Computed values

With GW (G₀W₀@PBE), we obtain for NaCl a calculated band-gap energy of 8.1 eV. As measured, it has a band gap of 8.97 eV.
With optB88-vdW, we obtain for orthorhombic ordered Mo₀.₂₅W₀.₇₅ (Ama2) a calculated band-gap energy of 0.0 eV.
With HSE06@PBE, we obtain for Hf4ZrO10 (C2/m) a calculated band-gap energy of 5.6 eV.
With HSE06@PBE, we obtain for ilmenite-type ZnGeO₃ (R3̄) a calculated band-gap energy of 3.9 eV.
With GGA-PBE, we obtain for orthorhombic FeAs₂ (Pnnm) a calculated band-gap energy of 0.3 eV. In the lab, it shows a band gap of 0.2 eV (marcasite, single crystal, electrical resistivity).
Calculations on Na6AsPO8 (P23) (at 2.5 GPa) with mBJ yield a calculated band-gap energy of 7.3 eV.
With PBEsol0, we obtain for InGa3As4 (P-4m2) a calculated band-gap energy of 1.5 eV. In the lab, In0.25Ga0.75As (alloy, F-43m) shows a band gap of 1.18 eV (film, strained on GaAs, optical measurement).
With HSE, we obtain for monoclinic Hf₃ZrS₆Se₂ (Pm) a calculated band-gap energy of 1.3 eV.